DFT results

Task: estimate the MACE-MPA-0 (machine-learned potential) result for ScInO3 in R32.
Answer: bulk modulus B 160 GPa

Task: estimate the GGA-PBE result for Cs2MoNaF6 in Fm-3m (remark: doubtful).
Answer: hole effective mass (harmonic mean over directions) 9.180 mₑ

Q: What does SevenNet-0 (machine-learned potential) give for ScNbO4 in Cmmm (remark: without LO-TO splitting)?
A: The highest phonon wavenumber at q = 0 (without LO–TO splitting) is 743 cm⁻¹.

Task: estimate the PET-OMAD-S (machine-learned potential) result for Zr5Sn3Se in P63/mcm (-1.6% biaxial strain in the (0001) plane).
Answer: cell volume per atom 20.5 Å³ per atom

Task: estimate the r²SCAN result for ordered Sn0.375Si0.625 in Amm2 (remark: doubtful: it includes the strain energy of another functional's geometry).
Answer: E_f 0.16 eV atom⁻¹

Task: estimate the GGA-PBEsol result for huanzalaite (MgWO4) (-0.8% isotropic strain within the (100) plane) (remark: doubtful).
Answer: hole effective mass (harmonic mean over directions) 2.385 mₑ

Task: estimate the PET-OMAD-S (machine-learned potential) result for Zn2Hg2Se3Te in Pm (+1.2% axial strain in the [100] direction).
Answer: E_strain 0.900 meV atom⁻¹ and uniaxial stress (+ tensile, − compressive) 0.893 GPa

Q: What does PBE+D3(BJ) give for Sc2TeSe in P3m1 (-0.75% uniaxial strain along [1-100])?
A: The average transverse strain is 0.195 %.

Q: What does rVV10 give for MoWTe4 in P-6m2?
A: The electron band mass is 0.50 mₑ.

Task: estimate the GGA-PBEsol result for Ca2FeMoBi4 in P-4m2 (pressure: 4.5 GPa).
Answer: density of states within about 0.2 eV of the Fermi energy 0.653 states/eV per atom, degree of spin polarisation around E_F -16.77 % and maximum atom-resolved spin moment 2.522 μ_B

Q: What does GW (G₀W₀@LDA) give for CuAu-ordered Al0.5Ga0.5As (-1.5% isotropic strain within the (110) plane)?
A: The calculated E_gap is 1.35 eV.

Measurements on unstrained FeAsS (P21/c) find a volume of 14.62 Å³/atom (diffraction).
Q: What does GGA-PBEsol give for arsenopyrite FeAsS (-1.5% isotropic strain within the (001) plane)?
A: The cell volume per atom is 13.5 Å³ per atom.

Task: estimate the HSE06@PBE result for Y2HfGeO7 in Cm (+1.6% axial strain in the [010] direction).
Answer: calculated lowest direct bandgap 6.118 eV

Task: estimate the GGA-PBEsol result for LuAuAl in F-43m.
Answer: density of states within about 0.2 eV of the Fermi energy 1.204 states/eV per atom and mean carrier speed at the Fermi energy 2.474 10⁵ m/s

Q: What does PBEsol+U give for Pb2HfTiO6 in P4mm?
A: The hole effective mass (harmonic mean over directions) is 0.547 mₑ.

Task: estimate the GGA-PBEsol result for MoAs2 in C2/m (+1.8% shear strain between [001] and [010]).
Answer: density of states within about 0.2 eV of the Fermi energy 0.343 states/eV per atom, E_strain 1.310 meV atom⁻¹ and shearing stress (τ) 1.394 GPa

Q: What does LDA give for half-Heusler ScPtSb?
A: The electron band mass is 1.16 mₑ.

Q: What does GGA-PBEsol give for ScGa2AlO6 in R3 ((0001) biaxial strain, ε_∥ = -2.25%, ε_⊥ = 0)?
A: The electron band mass is 0.40 mₑ.

Q: What does GGA-PBE give for Li2TaNbO6 in R-3 (remark: doubtful: it includes the strain energy of another functional's geometry)?
A: The E_f is -2.65 eV atom⁻¹.

Q: What does GGA-PBE give for SnPtSe4 in P-3m1?
A: The density of states within about 0.2 eV of the Fermi energy is 0.091 states/eV per atom.

Task: estimate the GGA-PBEsol result for LiNiO2 in C2/m (+4.5% isotropic strain within the (100) plane).
Answer: mean carrier speed at the Fermi energy 1.627 10⁵ m/s, degree of spin polarisation around E_F 99.68 %, maximum atom-resolved spin moment 0.747 μ_B and avg. in-plane stress (+ = tension) 6.966 GPa

Experimentally, Te (P3121) has a C44 of 32.7 GPa (single crystal), a Poisson's ratio of 0.33 (hexagonal), a longitudinal speed of sound of 2610 m/s, a transverse speed of sound of 1.41 km/s (polycrystal, 98% dense, ultrasonic pulse-echo) and a Debye temperature of 153 K (trigonal).
Q: What does GGA-PBEsol give for Te-I (remark: doubtful)?
A: The elastic stiffness c44 is 58.29 GPa, the polycrystalline Poisson's ratio ν (Hill average) is 0.256, the speed of sound (longitudinal, polycrystalline) is 3.663 km s⁻¹, the transverse sound velocity v_t of the polycrystalline aggregate is 2.099 km s⁻¹ and the θ_D^el is 217.5 K.

Q: What does LAK give for ordered Mg0.25Zn0.75Se in Pmm2?
A: The electron band mass is 0.17 mₑ.

Task: estimate the r²SCAN result for Cu2PbO2 in C2/c (-2.25% isotropic strain within the (010) plane).
Answer: E_strain 4.643 meV atom⁻¹ and avg. in-plane stress (+ = tension) -2.130 GPa

Task: estimate the GGA-PBEsol result for SrRu2As2 in I4/mmm (uniaxially strained by -3% along [100], zero transverse strain) (remark: without LO-TO splitting).
Answer: highest phonon wavenumber at q = 0 (without LO–TO splitting) 296 cm⁻¹

Task: estimate the SCAN result for WCrO6 in P4/mmm (remark: doubtful: the run may have ended in a false, metastable or unconverged electronic or spin state).
Answer: net magnetization 0.00 μB per atom

Task: estimate the MACE-MPA-0 (machine-learned potential) result for WO3 in P-421m (+1% uniaxial strain along [110]).
Answer: E_strain 0.658 meV atom⁻¹ and uniaxial stress (+ tensile, − compressive) 1.508 GPa

Task: estimate the GGA-PBEsol result for Ni3Ag2Cu3Al4 in P3m1.
Answer: density of states within about 0.4 eV of the Fermi energy 0.403 states/eV per atom

Q: What does rev-vdW-DF2 give for CoTe2 in P63/mmc (remark: doubtful)?
A: The relative energy vs. the Pnnm polymorph is 127.9 meV atom⁻¹.

In experiments on InGaO3 (P63/mmc), the volume is 11.42 Å³/atom (diffraction).
Task: estimate the LDA result for InGaO3 in R-3.
Answer: cell volume per atom 11.0 Å³ per atom

Q: What does rev-vdW-DF2 give for GaBNSb in Pmm2 (pressure: 1.5 GPa)?
A: The density of states within about 0.2 eV of the Fermi energy is 0.229 states/eV per atom.

Q: What does r²SCAN give for In6AlSb2As5 in Cm?
A: The density ρ is 5.398 g/cm^3, the avg. NN distance r_NN is 2.626 Å, the a is 19.01 Å, the b is 4.366 Å, the unit cell dimension c is 10.66 Å and the angle between the a and c axes of the conventional cell is 111.9 deg.